{"formula": "NbS2I2", "case": "atomically thin sheet", "xc": "DFT (PBEsol)", "electron affinity [eV]": 3.98}
{"formula": "TiSi2O6", "sg": "C2/c", "xc": "DFT (PBE)", "lattice constant a [Å]": 9.749, "lattice constant b [Å]": 8.827, "lattice constant c [Å]": 5.370, "density [g/cm³]": 3.059, "mean distance to the nearest neighbour [Å]": 1.659, "β of the conventional cell [°]": 110.0}
{"formula": "Al2NP", "sg": "R3m, No. 160", "case": "+3% (0001) biaxial strain", "xc": "DFT (PBEsol)", "strain normal to the (0001) plane [%]": -1.412}
{"formula": "barium strontium titanium oxide (BaSrTi2O6)", "sg": "Fm-3m, No. 225", "case": "+1.5% uniaxial strain parallel to [111]", "xc": "DFT (PBEsol)", "lattice constant a [Å]": 7.886, "density [g/cm³]": 5.644, "mean distance to the nearest neighbour [Å]": 2.131, "shortest distance from Ba to its first shell of neighbours [Å]": 2.771, "longest distance from Ba to its first shell of neighbours [Å]": 2.805, "mean transverse strain [%]": -0.337}
{"formula": "SnGeSe4", "case": "atomically thin sheet, under an in-plane biaxial strain of +1.2%", "xc": "DFT (PBE)", "remark": "doubtful", "mean electron mass [electron masses]": 0.38}
{"formula": "nickel silicide (Ni2Si3)", "sg": "P-3m1, No. 164", "case": "at the lattice parameters of Ni2Ga3", "xc": "DFT (PBE)", "mean distance to the nearest neighbour [Å]": 2.390, "mean distance from the Si site to its first shell of neighbours [Å]": 2.646}
{"formula": "tungsten sulfide (WS3)", "sg": "Pm-3m, No. 221", "xc": "GFN1-xTB (tight binding)", "remark": "without LO-TO splitting", "top optical phonon [cm⁻¹]": 425}
{"formula": "NaAsSeTe", "sg": "P3m1, No. 156", "xc": "HSE06@PBE", "calculated smallest direct gap [eV]": 0.924}
{"formula": "Si5C3", "sg": "P-43m", "xc": "DFT (PBEsol)", "remark": "without LO-TO splitting", "top optical phonon [cm⁻¹]": 651}
{"formula": "fluorite-type CoSi2", "sg": "Fm-3m, No. 225", "case": "+0.5% uniaxial strain parallel to [111]", "xc": "DFT (PBE)", "volume [Å³ per atom]": 12.9, "measured": "unstrained CoSi2 (Fm-3m): volume = 12.87 Å³/atom (diffraction)"}
{"formula": "LaAgSeTe", "sg": "P21/c", "xc": "PBEsol+D3(BJ)", "remark": "without LO-TO splitting", "top optical phonon [cm⁻¹]": 194}
{"formula": "B2NP", "sg": "P3m1, No. 156", "xc": "DFT (PBE)", "mean electron mass [electron masses]": 0.43}
{"formula": "LuScTaNbO8", "sg": "P2, No. 3", "case": "+1.5% (010) biaxial strain", "xc": "DFT (PBE)", "calculated smallest direct gap [eV]": 3.465}
{"formula": "TaMoS2Se2", "sg": "P3m1, No. 156", "xc": "optB88-vdW", "volume [Å³ per atom]": 20.7}
{"formula": "calcium tin oxide (CaSnO3)", "sg": "R3m, No. 160", "case": "under an applied pressure of 8 GPa", "xc": "HSE06@PBE", "calculated smallest direct gap [eV]": 5.333}
{"formula": "barium manganese iron oxide (Ba2MnFeO6)", "sg": "P4/mmm, No. 123", "case": "+3% biaxial strain in (001), no Poisson relaxation", "xc": "DFT (PBEsol)", "mean distance to the nearest neighbour [Å]": 2.130, "shortest distance from Ba to its first shell of neighbours [Å]": 2.789, "longest distance from Ba to its first shell of neighbours [Å]": 2.831}
{"formula": "Pb3Se2Te", "sg": "C2/c", "case": "-1.6% biaxial strain in the (100) plane", "xc": "DFT (PBEsol)", "calculated band gap [eV]": 0.31}
{"formula": "strontium iron vanadium oxide (Sr2FeVO6)", "sg": "P4/mmm, No. 123", "xc": "PET-OMat-S (machine-learned potential)", "shear modulus (Hill average) [GPa]": 88.46, "Young's modulus (Hill average) [GPa]": 219.2, "elastic constant C11 [GPa]": 251.6, "elastic constant C12 [GPa]": 82.67, "elastic constant C13 [GPa]": 91.97, "elastic constant C33 [GPa]": 223.9}
{"formula": "lithium strontium gallium phosphide (LiSrGaP2)", "sg": "I-4m2, No. 119", "xc": "DFT (PBEsol)", "remark": "without LO-TO splitting", "top optical phonon [cm⁻¹]": 442}
{"formula": "calcium manganese tin oxide (CaMn2SnO6)", "sg": "Amm2, No. 38", "xc": "PBE+U", "energy of formation [eV per atom]": -2.10}
{"formula": "sodium molybdenum tungsten oxide (Na4MoWO8)", "sg": "F-43m, No. 216", "case": "-1.2% uniaxial strain parallel to [110]", "xc": "DFT (PBEsol)", "volume [Å³ per atom]": 13.4}
{"formula": "Ga4InN5", "sg": "R-3m", "case": "+0.5% biaxial strain in the (0001) plane", "xc": "DFT (PBEsol)", "hole mass (harmonic mean over directions) [m_e]": 0.635, "energy relative to the unstrained cell [meV/atom]": 0.803, "mean in-plane stress, positive in tension [GPa]": 2.554}
{"formula": "WVN2", "sg": "P4/mmm", "xc": "SevenNet-l3i5 (machine-learned potential)", "energy of formation [eV per atom]": -0.45}
{"formula": "Cd2SeTe", "sg": "P3m1, No. 156", "xc": "DFT (r2SCAN)", "remark": "without LO-TO splitting", "top optical phonon [cm⁻¹]": 174}